{"formula": "MnCrY₂O₆", "sg": "P-6m2", "xc": "GGA-PBEsol", "magnetization M [μB/atom]": 0.70}
{"formula": "NbZrN₂", "sg": "R-3m", "xc": "GGA-PBE", "density of electronic states g(E) within roughly 0.4 eV on either side of the Fermi level [states/eV per atom]": 0.370}
{"formula": "TaScN₂", "sg": "P6₃/mmc", "xc": "GGA-PBEsol", "volume per atom [A^3/atom]": 10.5}
{"formula": "ordered NiGa₀.₂₅Al₀.₇₅", "sg": "P4/mmm", "xc": "TPSS", "density of electronic states g(E) within roughly 0.2 eV on either side of the Fermi level [states/eV per atom]": 0.414}
{"formula": "SnSi₂O₆", "sg": "C222", "case": "in the GeSi₂O₆ lattice", "xc": "GGA-PBE", "mean nearest-neighbour (NN) spacing [Å]": 1.648, "mean bond length between the Sn site and its 4 nearest neighbours [Å]": 1.926}
{"formula": "Zn₂Li", "sg": "P6/mmm", "xc": "GGA-PBEsol", "compression modulus [GPa]": 58}
{"formula": "ordered Ge₀.₂₅Si₀.₇₅", "sg": "P3m1", "case": "-1% (10-10) biaxial strain", "xc": "PET-OMat-S (machine-learned potential)", "remark": "without LO-TO splitting", "highest Γ-point phonon frequency [1/cm]": 491, "measured": "Ge0.25Si0.75 (diamond-type random alloy, Fd-3m): highest zone-centre phonon 502 cm⁻¹ (film, 300 K, Raman scattering)"}
{"formula": "GaSc₂N₃", "sg": "Cm", "case": "in the In₂GaN₃ lattice", "xc": "GGA-PBE", "average electron effective mass [m₀]": 0.39}